Computed values

| compound | symmetry | case | experimental value | theory | remark | result |
|---|---|---|---|---|---|---|
| LiLaV2O7 | I-4m2, #119 | - | - | GGA-PBEsol | doubtful: the gap is so narrow that the bands may be inverted | mean electron effective mass 0.42 electron masses |
| ordered Cd0.5Zn0.5Ga2O4 | F-43m, #216 | - | - | GGA-PBEsol | without LO-TO splitting | highest zone-center phonon frequency 737 cm⁻¹ |
| TaVCN | Pmm2, #25 | +1.5% uniaxial deformation along [100], cell otherwise fixed | - | r²SCAN | - | mean distance to the nearest neighbour 2.162 Å; shortest distance from Ta to its first shell of neighbours 2.191 Å; longest distance from Ta to its first shell of neighbours 2.255 Å |
| scheelite SrWO4 | I41/a | at 5 GPa | - | rev-vdW-DF2 | - | theoretical smallest direct gap 4.453 eV |
| LaBiAl2O6 | P42/mcm | - | - | r2SCAN+D3(BJ) | - | formation energy -3.0 eV per atom |
| W6C5 | C2/m, #12 | - | - | PET-OMAD-S (machine-learned potential) | without LO-TO splitting | highest zone-center phonon frequency 760 cm⁻¹ |
| Li | Im-3m, #229 | - | volume = 21.05 Å³/atom (20 K, diffraction) | r²SCAN | - | volume 21 Å³ per atom |
| SnSi2 | Cm, #8 | under uniaxial strain of +2.4% in the [100] direction | - | PET-OMat-S (machine-learned potential) | - | volume 25 Å³ per atom |
| In2O3 | P-3m1 | - | In2O3 (R-3c): volume = 12.61 Å³/atom (diffraction) | GGA-PBE | - | volume 13 Å³ per atom |
| VTaO4 | Cmmm | at 15 GPa | - | GGA-PBEsol | - | longest distance from Ta to its first shell of neighbours 1.979 Å; change in volume -5.618 % |
| TiO2-B | - | under uniaxial strain of +1.2% in the [001] direction | unstrained TiO2 (P42/mnm): volume = 10.41 Å³/atom (diffraction) | GGA-PBE | - | volume 12 Å³ per atom |
| ordered InAl0.5Ga0.5MgO4 | Pm, #6 | under uniaxial strain of +1% in the [001] direction | - | GGA-PBE | - | mean electron effective mass 0.27 electron masses |
| In4BSb5 | Cm, #8 | - | - | GGA-PBE | - | density 5.572 g/cm³; mean distance to the nearest neighbour 2.646 Å; lattice constant a 14.84 Å; lattice constant b 4.471 Å; lattice constant c 11.04 Å; β of the conventional cell 118.6 ° |
| Zr2AlC MAX phase | - | under uniaxial strain of +1% in the [0001] direction | - | WC | - | density of states within about 0.2 eV of the Fermi level 0.346 states/eV per atom |
| Sr2TiSnO6 | P4/m | -1.5% biaxial strain in the (110) plane | - | rigid-ion Morse (force field) | doubtful | energy relative to the unstrained cell 5.419 meV/atom; mean in-plane stress, positive in tension -4.668 GPa |
| MnSnCl6 | R3 | +3% biaxial strain in the (0001) plane | - | r²SCAN | - | net magnetic moment 0.6 μB per atom |
| Hf3Nb2Al3 | P63/mcm | - | - | GGA-PBE | - | density of states within about 0.4 eV of the Fermi level 0.714 states/eV per atom |
| ordered CGe0.5Si2.5 | Cm, #8 | - | - | GGA-PBEsol | - | mean distance from the C site to its 4 nearest neighbours 1.910 Å |
| KNCO | R3m, #160 | - | - | LDA | - | hole mass (harmonic mean over directions) 2.213 m_e |
| AuCu3-type LuGa3 | - | under uniaxial strain of +3% in the [111] direction | - | BLYP | without LO-TO splitting | highest zone-center phonon frequency 148 cm⁻¹ |
| SnO2 | P42/nmc, #137 | - | - | GGA-PBE | - | lowest optical phonon at the zone centre (negative if imaginary) 35.20 cm⁻¹ |
| LiAgH2 | R-3m, #166 | - | - | GGA-PBE | - | mean electron effective mass 0.04 electron masses |
| BiIn3O6 | R3, #146 | under uniaxial strain of +1% in the [11-20] direction | - | GGA-PBE | - | energy relative to the unstrained cell 0.591 meV/atom; uniaxial stress, positive in tension 1.449 GPa |
| Li2TlIn | F-43m, #216 | - | - | AM05 | - | formation energy -0.2 eV per atom |
| MnCo3 | Pm-3m, #221 | - | - | rev-vdW-DF2 | - | volume 10 Å³ per atom |
| MgZn3O4 | Cm | - | - | rigid-ion Morse (force field) | without LO-TO splitting | highest zone-center phonon frequency 651 cm⁻¹ |
| ZrTiInN | P-6m2, #187 | (0001) in-plane biaxial strain of -2.25% | - | PW91 | - | density of states within about 0.2 eV of the Fermi level 0.453 states/eV per atom |
| ordered AlP0.75As0.25 | Pm, #6 | - | - | HSE06@PBE | - | theoretical smallest direct gap 2.142 eV |
| ordered Hf0.5Zr0.5O2 | I-4m2, #119 | shear strain of +4.5% between the [110] and [001] directions | - | optB88-vdW | - | energy relative to the unstrained cell 1.976 meV/atom; shear stress 0.994 GPa |
| ZrIrSi2 | Pmn21, #31 | - | - | PET-MAD-S 1.6 (machine-learned potential) | - | formation energy -0.8 eV per atom |
| YInGa2O6 | R3, #146 | - | - | GGA-PBE | - | formation energy -2.1 eV per atom |
| Tl2SbBi | P4/mmm, #123 | - | - | r2SCAN+D3(BJ) | doubtful: it includes the strain energy of another functional's geometry | formation energy 0.0 eV per atom |